Calculations on MgZn₃Se₂Te₂ [P3m1] with HSE06 hybrid DFT yield a computed minimum direct energy gap of 1.698 eV.
Calculations on SrCuSeF [P4/nmm] (under biaxial strain of -0.75% in the (001) plane) with r2SCAN meta-GGA yield a lattice strain Δd/d0 of the (001) planes of 0.863 %.
With r2SCAN meta-GGA, we obtain for α-Ti₃C₂Si (pressurized to 3 GPa) a volume per atom of 11.8 Å3/atom. Experiment gives Ti3C2Si (P63/mmc) at ambient pressure a volume of 11.89 Å³/atom (diffraction).
With EV93, we obtain for Hf₂ZrSn₂Se₁₀ [P3̄m1] an electron band mass of 0.54 mₑ.